DFT results

## W6Mg12O29N (Cm, no. 8)
PBEsol results
maximum site-projected spin moment: 0.526 μB

## La5NO2Se4 (C2/m, no. 12)
r2SCAN results
mean separation ⟨d⟩ between selenium and its 3 closest neighbors: 3.059 Å

## manganese gallium nitride (Pm-3m, no. 221)
PBEsol+DMFT results
largest lasting magnetic moment of any d shell in the paramagnetic regime: 1.278 μB
largest instantaneous d-shell magnetic moment: 2.317 μB

## yttrium disulfide (C2/m, no. 12), Y-site Zr, substitution level 1/8
r2SCAN results
lattice parameter along the a axis: 8.837 Å
length of lattice vector b: 4.230 Å
c lattice constant: 7.280 Å
mean distance between the dopant and its 7 nearest neighbours: 2.703 Å
per-atom volume change ΔV/V_0: -1.812 %

## Ti2Mo3Si4 (P21/c)
r2SCAN results
N(E) within ~0.4 eV of E_F: 0.652 states/eV per atom

## Mg2Ga3AlO8 (R3m), neutral O vacancy (next to 2 Ga and 2 Mg), 28-atom cell, from the pure elements
r²SCAN+rVV10 results
formation enthalpy: 5.9 eV

## Pt2Pd5Al (Pbam), neutral Pt vacancy, 32-atom cell, from the pure elements
r2SCAN results
formation enthalpy: 1.4 eV

## titanium sesquisulfide (P-31c, no. 163)
HSE06 results
N(E) within ~0.4 eV of E_F: 0.391 states/eV per atom

## ScY4P5 (I4/m, no. 87), neutral P vacancy (next to 2 Sc and 4 Y), supercell size: 30 atoms, reference: pure elements
HSE06 results
remark: doubtful: it includes the strain energy of another functional's geometry
formation enthalpy: 3.1 eV

## iridium monoboride (100) surface (Cmcm, no. 63), 8.1 Å thick
r2SCAN results
mean nearest-neighbour distance: 2.070 Å
extent of the slab's atomic coordinates along the surface normal: 5.857 Å
shortest interatomic contact: 2.051 Å

## uranium(V,VI) oxide (P-62m, no. 189), U-site Hf, x_Hf = 11.1%
HISS results
remark: doubtful: the cell isn't fully relaxed
calculated maximum gap around the Fermi energy: 2.342 eV
calculated HOMO-LUMO energy gap ΔE_HL: 0.118 eV
total spin magnetic moment of the cell: 4 μB
maximum site-projected spin moment: 0.837 μB
lab value: U3O8 (Amm2): band gap = 1.89 eV (film, UV-vis spectroscopy)

## K3H2F (I4/mmm, no. 139), F-site Cl, substitution level 1/9
HSE06 results
calculated maximum gap around the Fermi energy: 5.040 eV
calculated HOMO-LUMO energy gap ΔE_HL: 5.040 eV

## Pt3SSe3Te2 (Cm), neutral Pt vacancy (next to 5 Se and 1 Te), 27-atom cell
HISS results
remark: doubtful: the average over energy may be far from the value at the Fermi level itself, and can even change the other way
N(E) within ~0.4 eV of E_F: 0.096 states/eV per atom

## Zn4Pt4Rh3IrSc4 (P-43m, no. 215)
OFR2 results
N(E) within ~0.4 eV of E_F: 0.424 states/eV per atom

## SnNi7 (Fm-3m, no. 225), neutral Ni-on-Sn antisite, 32-atom simulation cell, Sn-rich chemical potentials
r²SCAN+rVV10 results
formation enthalpy: 0.4 eV

## Ga4In2PAs5 (Cm, no. 8), neutral As vacancy (site 2 of 5), supercell size: 36 atoms, reference: pure elements
r2SCAN results
formation enthalpy: 3.7 eV